HSE06+D3 gives TiSeS4 [#10] a theoretical minimum vertical band gap of 1.091 eV and a median photon energy of the optical transitions of 3.388 eV.

PBE0 gives ZnSeO4 [#88] a theoretical minimum vertical band gap of 5.345 eV.

HSE06 hybrid DFT gives Ti2HgBr4 [#12] a theoretical minimum vertical band gap of 0.740 eV.

HSE06 hybrid DFT predicts that Au3Cu3P2S8 [#1] (using the Ag3Cu3P2S8 cell parameters) has a theoretical minimum vertical band gap of 2.405 eV.

PBEsol+D3(BJ) gives C4H4N2O3 [#2] (P = 1.5 GPa) a theoretical minimum vertical band gap of 2.661 eV.

mBJ gives RbPbGeO3F [#187] (using the CsPbGeO3F cell parameters) a theoretical minimum vertical band gap of 4.401 eV.

optB88-vdW gives 1T-HfSe2 (uniaxial [0001] strain of +3%) a theoretical minimum vertical band gap of 1.434 eV. Measurements on unstrained HfSe2 (1T, P-3m1) find a smallest direct gap of 2.02 eV (reflectivity).

M05-2X predicts that C13H17Cl2N5O2Pt [P-1] has a theoretical minimum vertical band gap of 5.817 eV.

DD-r2SCANH predicts that Ca2GaSe4 [#14] has a theoretical minimum vertical band gap of 2.345 eV.

GLLB-SC gives Ga6AsP5 [#21] (uniaxial [010] strain of +1.6%) a theoretical minimum vertical band gap of 2.400 eV.

MS-B86bl gives YSc3O6 [R-3] a theoretical minimum vertical band gap of 4.539 eV.

evGW@r2SCAN predicts that Mg2AgAlTe4 [#121] (-0.5% equibiaxial strain in (100)) has a theoretical minimum vertical band gap of 3.304 eV.

GW (G0W0@r2SCAN) gives CsMg3ZnPAs2 [#25] (-1% equibiaxial strain in (010)) a theoretical minimum vertical band gap of 1.898 eV and a median photon energy of the optical transitions of 5.032 eV.

DD-PBE0+SOC predicts that C15Bi2O15W3 [#2] (P = 0.5 GPa) has a theoretical minimum vertical band gap of 2.903 eV.

vdW-DF2 predicts that B2 CsBr (-2.4% biaxial strain parallel to (110), zero out-of-plane strain) has a theoretical minimum vertical band gap of 4.269 eV. In the lab, unstrained CsBr (Pm-3m) shows a band gap of 7.3 eV.

evGW0@r2SCAN gives ZrSiS4 [#141] (P = 2 GPa) a theoretical minimum vertical band gap of 3.001 eV.

HSE06@PBE gives NaBiS2 [#141] (uniaxial [110] strain of +1%) a theoretical minimum vertical band gap of 1.241 eV. Experimentally, NaBiS2 (alloy, Fm-3m) has a band gap of 1.4 eV (nanostructure, optical absorption).

r2SCAN meta-GGA predicts that ordered AlP0.5Sb0.5 [#122] has a theoretical minimum vertical band gap of 1.498 eV.

HSE06+D3 gives ordered In0.75Ga0.25Se0.75S0.25 [#8] (-2% equibiaxial strain in (100)) a theoretical minimum vertical band gap of 1.908 eV, a strain energy of 6.872 meV atom⁻¹ and an average of the two in-plane principal stresses (tension taken as positive) of -2.056 GPa.

RS-DDH gives C7H5I2NO2 [#2] a theoretical minimum vertical band gap of 4.553 eV.

HSE06 hybrid DFT predicts that beta-Ga2Se3 [Cc] (+1% uniaxial strain along [010], other dimensions held) has a theoretical minimum vertical band gap of 2.120 eV, a strain energy of 0.291 meV atom⁻¹ and a σ (uniaxial, tension positive) of 0.530 GPa. As measured, unstrained Ga2Se3 (β, Cc) has a band gap of 1.98 eV (300 K, electrical).

r2SCAN meta-GGA gives Cs2PtAs2 [#63] a theoretical minimum vertical band gap of 1.083 eV.

r2SCAN meta-GGA predicts that rock salt ZnS (remark: doubtful: the gap is so narrow that the bands may be crossed or inverted) has a theoretical minimum vertical band gap of 2.768 eV. Measurements on ZnS (sphalerite, F-43m) find a band gap of 3.6 eV (at Γ).

DFT (PBEsol) gives ordered LiGa0.5Al0.5Se0.75S1.25 [#1] a theoretical minimum vertical band gap of 2.954 eV.